Experimentally, undoped ZrO2 (phase not stated) has a band gap of 5.8 eV. Within HSE06@PBE, a neutral vacant zirconium site in ZrO2 (Ccce, no. 68) (24-atom supercell at +2% (110) epitaxial strain) is found to have a calculated widest gap near the Fermi level of 3.456 eV, a calculated gap between filled and empty levels of 1.393 eV, a net spin moment of the cell of 4 μB and a largest spin moment on one atom of 0.372 μB.

Measurements on ZnS (P63mc) find a band gap of 3.83 eV (8H). 8H-ZnS was studied in PBE0@PBE, where its calculated widest gap near the Fermi level equals 3.931 eV and its calculated gap between filled and empty levels equals 3.931 eV.

Se substituting for Cl (site 4 of 4) in Ba2Zr6BCl17 (I4/m) (1 in 17) was studied in PBEsol (remark: doubtful), where its calculated widest gap near the Fermi level equals 0.512 eV.

In experiments on undoped WS2 (2H, P63/mmc), the band gap is 1.35 eV (single crystal, 300 K, indirect, optical absorption). Within vdW-DF-cx, a neutral S vacancy in 2H-WS2 (P63/mmc) (24-atom cell) is found to have a calculated widest gap near the Fermi level of 0.368 eV and a calculated gap between filled and empty levels of 0.368 eV.

Within PBE, a neutral copper antisite on the sulfur site (next to 2 Al, 1 Cu and 1 In) in CuInAl4S8 (R3m, no. 160) (28-site supercell) is found to have a calculated widest gap near the Fermi level of 0.838 eV and a calculated gap between filled and empty levels of 0.000 eV.

Measurements on undoped Sn3N4 (Fd-3m) find a band gap of 1.6 eV (powder, soft X-ray absorption and emission spectroscopy). Within PBEsol0, C substituting for N (site 4 of 4) in Sn3N4 (P31c) (1 in 16) is found to have a calculated widest gap near the Fermi level of 2.197 eV, a calculated gap between filled and empty levels of 2.197 eV, a net spin moment of the cell of 1 μB and a largest spin moment on one atom of 0.545 μB.

Within PBE, ZrTi3O8 (C222, no. 21) is found to have a calculated widest gap near the Fermi level of 2.238 eV and a calculated gap between filled and empty levels of 2.238 eV.

Within HSE06@PBE, GeSi5N8 (Pm, no. 6) is found to have a calculated widest gap near the Fermi level of 5.603 eV and a calculated gap between filled and empty levels of 5.603 eV.

In experiments on As2Se3 (amorphous), the optical gap is 1.8 eV (approximate). Within r2SCAN+D3(BJ), As2Se3 (C2/m, no. 12) is found to have a calculated widest gap near the Fermi level of 0.809 eV and a calculated gap between filled and empty levels of 0.809 eV.

A neutral vacant silver site in AgTcO4 (I4_1/a, no. 88) (24-site supercell) was studied in HSE06, where its calculated widest gap near the Fermi level equals 2.211 eV, its calculated gap between filled and empty levels equals 0.000 eV, its net spin moment of the cell equals 1 μB and its largest spin moment on one atom equals 0.193 μB.

Within PBE, a two-dimensional (2D) nanosheet of InS is found to have a calculated widest gap near the Fermi level of 1.706 eV and a calculated gap between filled and empty levels of 1.706 eV.

As measured, Ga2PAs (alloy, F-43m) has a band gap of 2.0 eV (300 K). Within r2SCAN+SOC, CuAu-ordered Ga2PAs is found to have a calculated widest gap near the Fermi level of 1.474 eV and a calculated gap between filled and empty levels of 1.474 eV.

Within r2SCAN, a neutral vacant silicon site in Mg2GeSiN4 (I-4, no. 82) (40-site supercell) is found to have a calculated widest gap near the Fermi level of 1.877 eV and a calculated gap between filled and empty levels of 0.966 eV.

A neutral sulfur antisite on the selenium site (site 1 of 2) in Ge4SSe2Te (Pm, no. 6) (32-site supercell) was studied in PBE0@PBE, where its calculated widest gap near the Fermi level equals 1.587 eV and its calculated gap between filled and empty levels equals 1.587 eV.

Within HSEsol, SrCaAsI (Pmm2) (under +1% of biaxial strain in the (001) plane (on the ordered crystal's own axes)) is found to have a calculated widest gap near the Fermi level of 1.267 eV and a calculated gap between filled and empty levels of 1.267 eV.

Within PBEsol, orthorhombic BaBr2 (Pnma, no. 62) is found to have a calculated widest gap near the Fermi level of 4.106 eV and a calculated gap between filled and empty levels of 4.106 eV.

The neutral tellurium self-interstitial in Ge8S2Se3Te3 (Pm, no. 6) (32-site supercell) was studied in LDA, where its calculated widest gap near the Fermi level equals 0.493 eV and its calculated gap between filled and empty levels equals 0.493 eV.

Within HSE06, Al5P3Sb2 (R3m, no. 160) is found to have a calculated widest gap near the Fermi level of 1.065 eV and a calculated gap between filled and empty levels of 1.065 eV.

As measured, Al0.25Ga0.25In0.5P (alloy, F-43m) has a band gap of 2.25 eV (disordered alloy, at direct-indirect crossover composition). In2GaAlP4 (I-4, no. 82) was studied in PBE0@PBE, where its calculated widest gap near the Fermi level equals 2.914 eV and its calculated gap between filled and empty levels equals 2.914 eV.

GaAlAs2 (P1, no. 1) was studied in revPBE, where its calculated widest gap near the Fermi level equals 1.376 eV and its calculated gap between filled and empty levels equals 1.376 eV.

A carbon substitutional on nitrogen (site 5 of 6) in GaAlN2 (P3m1, no. 156) (16.7% C-doped) was studied in RPBE (remark: doubtful), where its calculated widest gap near the Fermi level equals 1.261 eV.

Experimentally, undoped WMoS4 (alloy, P63/mmc) has a band gap of 1.4 eV (photoluminescence at ambient conditions). A bromine substitutional on sulfur (site 3 of 4) in WMoS4 (P-3m1, no. 164) (substitution level 1/32) was studied in LDA, where its calculated widest gap near the Fermi level equals 0.512 eV and its calculated gap between filled and empty levels equals 0.000 eV.

GeSi11 (P3m1) was studied in revTPSS, where its calculated widest gap near the Fermi level equals 0.362 eV and its calculated gap between filled and empty levels equals 0.362 eV.

Cd2Zn2S3Se (P3m1) was studied in HSE06@PBE, where its calculated widest gap near the Fermi level equals 1.746 eV and its calculated gap between filled and empty levels equals 1.746 eV.